| formula | space group | system | measured | theory | remark | result |
|---|---|---|---|---|---|---|
| Cs2CuGaI6 | No. 225 | - | - | GGA-PBE | - | lowest optical phonon at the zone centre (negative if imaginary) -52.60 cm⁻¹ |
| CeZn5 | No. 191 | - | - | revPBE | doubtful | density of states within about 0.2 eV of the Fermi level 1.093 states/eV per atom; spin polarisation near the Fermi level 57.39 % |
| RbCeOSe | Pmm2 | - | - | MACE-MPA-0 (machine-learned potential) | - | bulk modulus 20 GPa |
| Ga4P2AsSb | No. 160 | - | - | PBEsol+D3 | - | volume 22.8 Å³/atom |
| Sn6Ge5Si | Cm | - | - | PW91 | - | volume 30.2 Å³/atom |
| GaAlSb2 | No. 156 | uniaxially strained by +1.5% along [1-100] | - | DFT-LDA | - | mean transverse strain -0.353 % |
| HfSnO4 | No. 115 | - | - | GW (G0W0 from LDA) | - | calculated smallest direct gap 3.227 eV |
| MnZnCl4 | No. 65 | - | - | GGA-PBE | - | density 3.209 g/cm³; mean distance to the nearest neighbour 2.464 Å; lattice constant a 8.586 Å; lattice constant b 8.655 Å; lattice constant c 3.651 Å; mean distance from the Cl site to its 3 nearest neighbours 2.528 Å |
| Rb4Cr2O5 | No. 8 | - | - | PBE+U | - | volume 24.5 Å³/atom |
| sphalerite (ZnS) | - | uniaxially strained by +1% along [110] | unstrained ZnS (zincblende, F-43m): band gap = 3.7 eV (300 K) | GW (G0W0 from PBE) | - | calculated smallest direct gap 3.079 eV |
| HfTi2Cr2N5 | No. 160 | - | - | r²SCAN | doubtful | net magnetic moment 0.42 μB/atom |
| Fe4PtPdNi2 | No. 25 | -3% isotropic strain within the (100) plane | - | GGA-PBEsol | - | calculated band gap 0.00 eV |
| InSbSeTe2 | - | sheet, +6% biaxial strain in its plane | - | r²SCAN | without LO-TO splitting | highest zone-center phonon frequency 153 cm-1 |
| Nb3Ta3PtAl | No. 146 | +1.5% isotropic strain within the (0001) plane | - | r²SCAN | - | density of states within about 0.2 eV of the Fermi level 1.209 states/eV per atom; energy relative to the unstrained cell 6.913 meV/atom; mean in-plane stress, positive in tension 4.339 GPa |
| W4ZrN5 | No. 87 | 3 GPa | - | GGA-PBEsol | - | density of states within about 0.2 eV of the Fermi level 0.350 states/eV per atom |
| TaVO5 | No. 6 | - | - | RPBE | doubtful: it includes the strain energy of another functional's geometry | formation energy -2.26 eV/atom |
| Ag2TaNbO6 | No. 146 | +3.6% isotropic strain within the (0001) plane | - | GGA-PBE | - | calculated band gap 1.92 eV |
| LiCdCoF6 | No. 163 | spin-polarized, FM | - | HSE03 | - | largest spin moment on one atom 3.306 μB |
| CHf2O6 | No. 21 | - | - | GGA-PBEsol | - | mean electron effective mass 0.59 m_e |
| GeSb2S4 | No. 160 | - | - | PET-MAD-S 1.6 (machine-learned potential) | doubtful: it includes the strain energy of another functional's geometry | formation energy -0.20 eV/atom |
| CuIn2SnO6 | No. 187 | +0.5% isotropic strain within the (0001) plane | - | r²SCAN | - | lattice constant a 3.555 Å; lattice constant c 11.52 Å; density 6.687 g/cm³; mean distance to the nearest neighbour 2.014 Å; shortest distance from O to its first shell of neighbours 1.920 Å; longest distance from O to its first shell of neighbours 2.052 Å |
| PtNi3Si4 | No. 6 | -0.5% isotropic strain within the (001) plane | - | GGA-PBEsol | - | volume 12.6 Å³/atom |
| NiZnTi2O6 | No. 146 | - | - | WC | - | largest spin moment on one atom 1.496 μB |
| GeSi5N8 | No. 6 | (001) biaxial strain, ε_∥ = +1.5%, ε_⊥ = 0 | - | GGA-PBE | doubtful | energy relative to the unstrained cell 7.876 meV/atom |
| NbW3O8 | No. 65 | uniaxially strained by +3% along [001] | - | PET-OMAD-S (machine-learned potential) | doubtful: the cells may differ in a second way, such as a distortion that only some of them made, so their differences needn't come from the stated change | volume 11.3 Å³/atom |
| CrPSe4 | - | 2D slab, isotropic in-plane strain of +3% | - | DFT-LDA | - | largest spin moment on one atom 3.188 μB |
| Ni2Ge | No. 194 | 6 GPa | - | WC | - | density of states within about 0.2 eV of the Fermi level 0.590 states/eV per atom |
| CrMoN2 | No. 25 | - | - | LAK | - | density of states within about 0.2 eV of the Fermi level 0.633 states/eV per atom; mean Fermi velocity 3.558 10⁵ m/s |
| rock-salt InN | No. 225 | fixed ScN cell | InN (F-43m): highest zone-centre phonon = 457 cm⁻¹ (film, Raman scattering) | revPBE | without LO-TO splitting | highest zone-center phonon frequency 380 cm-1 |
| Ca3Gd2Al9 | No. 160 | - | - | PBE+U | - | formation energy -0.34 eV/atom |
| MgCdW2O8 | No. 3 | uniaxially strained by +2.4% along [001] | - | r²SCAN | doubtful | shortest distance from Mg to its first shell of neighbours 2.120 Å; longest distance from Mg to its first shell of neighbours 2.190 Å |
| Nb2Se3 | No. 11 | -0.5% isotropic strain within the (001) plane | unstrained Nb2Se3 (P21/m): volume = 20.02 Å³/atom (diffraction) | GFN1-xTB (tight binding) | - | volume 18.1 Å³/atom |